Band gap, by material and method

α-PdBi2 (C2/m)
- experiment: 0 eV (a metal, no gap)
- calculated, DFT (r2SCAN): 0.00 eV
- calculated, PW91: 0.00 eV
- calculated, DFT (LDA): 0.00 eV
- calculated, DFT-PBE: 0.00 eV
- calculated, DFT-PBEsol: 0.00 eV

CdCl2-type NiBr2
- experiment: 3.5 eV (single crystal, 100 K, photoconductivity)
- calculated, DFT (r2SCAN): 1.86 eV

Li2EuGeS4 (I-42m)
- experiment: 2.54 eV (tetragonal)
- calculated, vdW-DF3-opt2: 0.00 eV
- calculated, DFT (LDA): 0.06 eV
- calculated, DFT-PBE: 0.16 eV
- calculated, LC-ωPBE, on the r2SCAN structure: 7.16 eV
- calculated, PBE0: 2.93 eV

cerium brannerite (CeTi2O6)
- experiment: 2.7 eV
- calculated, DFT-PBE: 1.90 eV
- calculated, hybrid DFT (HSE06): 3.80 eV
- calculated, DFT (r2SCAN): 2.24 eV
- calculated, PBE0: 4.61 eV
- calculated, r2SCAN+rVV10: 2.29 eV

Sr2CuInO3Se (P4/nmm)
- experiment: 1.88 eV (powder, diffuse reflectance)
- calculated, r2SCAN+D3(BJ): 0.88 eV
- calculated, DFT (r2SCAN): 0.89 eV
- calculated, GW (G0W0@r2SCAN): 1.47 eV
- calculated, hybrid DFT (HSE06): 1.61 eV
- calculated, DFT-PBEsol: 0.43 eV

RbCuHfSe3 (Cmcm)
- experiment: 1.2 eV (powder, diffuse reflectance)
- calculated, DFT-PBE: 0.38 eV
- calculated, hybrid DFT (HSE06): 1.16 eV
- calculated, DFT (r2SCAN): 0.63 eV

Mo3S4 (R-3)
- experiment: 0 eV (Mo6PbS8 type, a metal, no gap)
- calculated, hybrid DFT (HSE06): 0.00 eV
- calculated, GAM: 0.00 eV
- calculated, DFT-PBEsol: 0.00 eV
- calculated, DFT (r2SCAN): 0.00 eV
- calculated, DFT (LDA): 0.00 eV

hcp Zn
- experiment: 0 eV (a metal, no gap)
- calculated, DFT-PBEsol: 0.00 eV
- calculated, DFT (LDA): 0.00 eV
- calculated, DFT-PBE: 0.00 eV
- calculated, GW (G0W0@PBEsol): 0.00 eV
- calculated, hybrid DFT (HSE06): 0.00 eV